DFT results

Within r2SCAN+rVV10, Ag3AuCl8 in C2/m is found to have a net magnetization of 0.00 μB/atom. Within r2SCAN+rVV10, NaLi2InBr6 in R3 is found to have a V/N of 25.8 Å³ per atom. Within r2SCAN+rVV10, Cs2Au2SeS in Amm2 is found to have a ΔHf of -0.87 eV atom⁻¹. KBeP3O9 in P212121 was studied in r²SCAN, where its V/N equals 13.8 Å³ per atom. Experimentally, it has a volume of 13.77 Å³/atom (diffraction).